{"compound": "CsMn2F6", "space_group": "#227", "method": "PBE+U", "volume [Å³ per atom]": 17.4}
{"compound": "tungsten(IV) telluride (WTe2)", "system": "atomically thin sheet", "method": "DFT-PBEsol", "energy of formation [eV per atom]": -0.09}
{"compound": "NbCr4C5", "space_group": "R-3m", "method": "rev-vdW-DF2", "density of states within about 0.2 eV of the Fermi level [states/eV per atom]": 0.764, "spin polarisation near the Fermi level [%]": 34.51, "largest spin moment on one atom [μB]": 1.395}
{"compound": "Na3BrI2", "space_group": "#164", "system": "+2% (0001) biaxial strain", "method": "GW (G0W0 from PBE)", "theoretical smallest direct gap [eV]": 5.342}
{"compound": "tetragonal zinc(II) fluoride", "measured": "highest zone-centre phonon = 522 cm⁻¹ (polarized Raman scattering at room temperature)", "method": "DFT (LDA)", "remark": "without LO-TO splitting", "top optical phonon [cm⁻¹]": 546}
{"compound": "hexagonal FeSe", "space_group": "P63/mmc", "method": "DFT-PBEsol", "density of states within about 0.2 eV of the Fermi level [states/eV per atom]": 1.039, "spin polarisation near the Fermi level [%]": -45.89, "largest spin moment on one atom [μB]": 2.428}
{"compound": "YScAl2N4", "space_group": "#25", "system": "-1.5% (100) biaxial strain", "method": "PET-OMAD-S (machine-learned potential)", "volume [Å³ per atom]": 10.4}
{"compound": "MgLa2Ni9", "space_group": "R3m", "method": "DFT-PBE", "energy of formation [eV per atom]": -0.30}
{"compound": "HfSiO4", "space_group": "Cmmm", "measured": "HfSiO4 (amorphous): band gap = 6.0 eV", "method": "DFT-r2SCAN", "theoretical band gap [eV]": 2.21}
{"compound": "Ge2BiSbTe5", "space_group": "#160", "method": "optB88-vdW", "volume [Å³ per atom]": 33.4}
{"compound": "InAlSe3", "space_group": "#148", "method": "WC", "energy of formation [eV per atom]": -0.70}
{"compound": "Li3NbS4", "space_group": "#215", "method": "DFT-PBEsol", "energy of formation [eV per atom]": -1.13}
{"compound": "ordered HgS0.75Se0.25", "space_group": "#12", "method": "DFT-PBE", "volume [Å³ per atom]": 22.4}
{"compound": "RhCo", "space_group": "P-6m2", "method": "DFT-PBE", "elastic constant C13 [GPa]": 121.0, "elastic constant C33 [GPa]": 404.6, "elastic constant C44 [GPa]": 92.26, "largest spin moment on one atom [μB]": 1.916, "Drude plasma energy (mean over directions) [eV]": 6.285, "Drude plasma energy (in the basal plane) [eV]": 6.616}
{"compound": "half-Heusler yttrium platinum bismuth", "system": "uniaxial strain ε = -0.8% along [001]", "method": "DFT-PBEsol", "energy relative to the unstrained cell [meV/atom]": 0.569, "uniaxial stress, positive in tension [GPa]": -0.938}
{"compound": "RuFeS4", "space_group": "#10", "method": "DFT-PBEsol", "remark": "doubtful", "mean electron mass [electron masses]": 1.73}